Calculated properties

Formula	Space group	System	lab value	Theory	Remark	Result
AlInBN$_{3}$	P3m1	-	-	PBE	-	computed minimum direct band gap 0.862 eV
Cu$_{2}$CsCl$_{3}$	Cmcm	+1.6% biaxial strain in the (001) plane	unstrained Cu2CsCl3 (Cmcm): volume 26.32 Å³/atom (diffraction)	r2SCAN	-	V/N 26.8 Å³/atom
InGa$_{2}$PBi$_{2}$	I$\bar{4}$m2	-	-	rev-vdW-DF2	-	DOS near E$_{F}$ (about ±0.2 eV) 0.156 states/eV per atom
AlGa$_{4}$N$_{2}$Sb$_{3}$	R3m	-	-	r2SCAN	doubtful: it includes the strain energy of another functional's geometry	heat of formation 0.15 eV atom⁻¹
VNbO$_{5}$	Cm	+2.4% biaxial strain in the (010) plane	-	MACE-MPA-0 (machine-learned potential)	-	V/N 14.1 Å³/atom
Cu6SnGe	Pmm2	-	-	PBEsol	-	DOS near E$_{F}$ (about ±0.2 eV) 0.274 states/eV per atom
Nowotny–Juza ZnLiAs	-	-	-	PBE+D3(BJ)	-	heat of formation -0.52 eV atom⁻¹
Zn$_{2}$HgCdS$_{4}$	Cm	-1% biaxial strain in the (100) plane	-	Stillinger-Weber (force field)	-	strain energy 2.039 meV per atom; mean biaxial stress (tension positive) -1.465 GPa